Computed values

According to PBEsol, Li4SrBi2 [R-3m] has a cell volume per atom of 23.8 Å^3/atom.
According to optB88-vdW, tetragonal scheelite BiVO4 [I41/a] ((110) biaxial strain, ε = -1.5%) has an energy difference ΔE with respect to the unstrained lattice of 3.636 meV per atom and an average of the two in-plane principal stresses (tension taken as positive) of -2.991 GPa.
According to PBEsol, LuCo2B2 [Fddd] has a cell volume per atom of 11.3 Å^3/atom.
At the SevenNet-0 (machine-learned potential) level, Hg3SSeTe [Cm] shows a G_Hill of 8.30 GPa, an E_VRH of 23.24 GPa, a Poisson's ratio ν_H in the Hill approximation of 0.400, a longitudinal sound velocity v_l (polycrystalline) of 2.598 km/s, a transverse sound velocity v_t of the polycrystalline aggregate of 1.060 km/s and a Debye temperature from elastic constants of 113.1 K.
According to HSE06, CaHfSe3 [P-1] (remark: without LO-TO splitting) has a highest-frequency Γ mode without LO–TO splitting of 225 cm-1.
According to PET-MAD-S 1.6 (machine-learned potential), Ti3NbCN3 [P4mm] has a G_Hill of 148.3 GPa, an E_VRH of 376.6 GPa, a C11 of 453.3 GPa, a C12 of 242.1 GPa, a C13 of 125.3 GPa and a C33 of 557.3 GPa.
According to rMS-RPBEl, trirutile-type MgTa2O6 (uniaxial [110] strain of +0.8%) has a cell volume per atom of 11.8 Å^3/atom. Experiment gives unstrained MgTa2O6 (P42/mnm) a volume of 11.38 Å³/atom (diffraction).
According to TM, Ag2TeBr6 [R-3] (remark: doubtful) has a hole effective mass m_h* harmonically averaged over directions of 1.201 m_e.
According to r²SCAN, LN-type ZnTiO3 (uniaxial [0001] strain of -4.5%) (remark: without LO-TO splitting) has a highest-frequency Γ mode without LO–TO splitting of 792 cm-1.
According to r2SCAN+D3(BJ), Lu4S3O4 [Amm2] has a cell volume per atom of 15.7 Å^3/atom.
At the r²SCAN level, Ga2Si2S3O3 [P1] shows a heat of formation of -1.38 eV atom⁻¹.
At the optB88-vdW level, TaAu5 [Cmmm] (remark: doubtful: it includes the strain energy of another functional's geometry) shows a heat of formation of 0.06 eV atom⁻¹.
At the PBEsol level, Cu2GeS3 [Imm2] shows a heat of formation of -0.37 eV atom⁻¹. Measurements on Cu2GeS3 (Cc) find a formation enthalpy of -226 kJ/mol (298 K, EMF).
According to HSE06, Cs2LiInCl6 [P-3m1] has a min. optical phonon freq. at Γ (imag. as negative) of 29.72 cm-1.
According to r²SCAN, Zr4PtNi [P4/mmm] has a unit-cell parameter a of 3.299 Å, a cell parameter along the c axis of 10.63 Å, a theoretical density of 8.883 g/cm3, an average nearest-neighbor distance ⟨d_NN⟩ of 2.846 Å and an average distance between Ni and its 8 nearest neighbours of 2.814 Å.
At the PBEsol level, BaBi [P-6m2] shows a cell volume per atom of 43.8 Å^3/atom.